Calculated properties

Calculations on the (11-20) surface of BaCaAg2Zn2 in P-3m1 (4.7 Å film) with HSE yield a calculated Eg of 0.00 eV.
Calculations on the (10-10) surface of CdHgS2 in R-3m (4.7 Å film) with r²SCAN+D3(BJ) yield a calculated Eg of 0.00 eV.
With r²SCAN, we obtain for the (10-10) surface of HfPtAl in P-62m (12.3 Å film) a calculated Eg of 0.00 eV.
Calculations on the SnGe₅(010) surface in No. 11 (4.1 Å slab, dangling bonds saturated with H) with HSE yield a calculated Eg of 2.40 eV.
Calculations on the Co₂Y₃(0001) surface in No. 164 (11.6 Å thick film) with HSE yield a calculated Eg of 0.00 eV.
Calculations on the Au₃V(001) surface in No. 129 (13.3 Å thick film) with HSE yield a calculated Eg of 0.00 eV.
Calculations on the V₂CS(112̄0) surface in No. 166 (6.1 Å thick film) with PBEsol+DMFT yield a calculated Eg of 0.00 eV.
Calculations on Ni₈Co₄Fe in No. 12 with GGA-PBEsol yield a calculated Eg of 0.00 eV.
Calculations on the ZnAcPO(100) surface in No. 129 (14.3 Å thick film) with HSE yield a calculated Eg of 1.71 eV.
When WCoBa2O6 (Fm-3m) is measured, the optical gap is 2.6 eV (single crystal, surface photovoltage at room temperature). With HSE03, we obtain for double perovskite WCoBa₂O₆ a calculated Eg of 0.00 eV.
With HSE, we obtain for BiAg₆AsO₈ in No. 146 a calculated Eg of 0.00 eV.
Calculations on the Al₂IrHf(010) surface in No. 63 (9.6 Å thick film) with GGA-PBEsol yield a calculated Eg of 0.00 eV.
Calculations on GaI2 in C2 with GLLB-SC yield a calculated Eg of 3.88 eV.
With HSE03, we obtain for the Ag₂Ca₃Ba₂(110) surface in No. 12 (4.2 Å thick film) a calculated Eg of 0.00 eV.
With r²SCAN, we obtain for the Au₂CaSi₂(100) surface in No. 139 (8.6 Å thick film) a calculated Eg of 0.00 eV.
With HSE12s, we obtain for a nanosheet of Nb₃SBr₇ in No. 156 (1 ML) a calculated Eg of 1.64 eV.
With PBEsol+D3(BJ), we obtain for InBr3 in C2/m a calculated Eg of 2.56 eV.
Calculations on the BiSn₂Cu₃(101̄0) surface in No. 194 (3.6 Å thick film) with HISS yield a calculated Eg of 0.00 eV.
Calculations on the ZrKF₅(100) surface in No. 71 (10.4 Å thick film) with GGA-PBEsol yield a calculated Eg of 5.81 eV.
Calculations on the Au₃Pd₃Mg(101̄1) surface in No. 176 (7.6 Å thick film) with vdW-DF3-opt2 yield a calculated Eg of 0.00 eV.
With evGW0@r²SCAN, we obtain for AlInTeS₂ in No. 8 a calculated Eg of 1.73 eV.
With HSE, we obtain for a nanosheet of CrLiBr₄ in No. 10 (1 ML) a calculated Eg of 2.32 eV.
With HISS+SOC, we obtain for a nanosheet of HfTeHI in No. 160 (N = 2 layers) a calculated Eg of 1.13 eV.
With HSE, we obtain for the Al₂MgGeN₄(100) surface in No. 121 (9.0 Å thick film) a calculated Eg of 0.83 eV.
Calculations on Pd₂HoSi₂ in No. 139 with r²SCAN yield a calculated Eg of 0.00 eV.
With r²SCAN, we obtain for Co₂Mn₄SiGe in No. 115 (remark: doubtful) a calculated Eg of 0.00 eV.
Experiment gives bulk Ta2Ge (phase not stated) a band gap of 0 eV (a metal, no gap). With HSE, we obtain for the Ta₂Ge(101) surface in No. 140 (6.0 Å thick film) a calculated Eg of 0.00 eV.
Calculations on the (110) surface of CaPtP in Pmc21 (11.5 Å film) with HSE yield a calculated Eg of 0.16 eV.
With HSE, we obtain for Ni₄TiZrHfAs₃P in No. 6 a calculated Eg of 0.00 eV.
Calculations on Au₃Ba₂ in No. 63 with r²SCAN yield a calculated Eg of 0.00 eV.
With HSE, we obtain for the (010) surface of BaCu2Ga5 in Immm (17.7 Å film) a calculated Eg of 0.00 eV.
Calculations on the Al₆Cu₃Sr₂(101̄0) surface in No. 189 (13.4 Å thick film) with rev-vdW-DF2 yield a calculated Eg of 0.00 eV.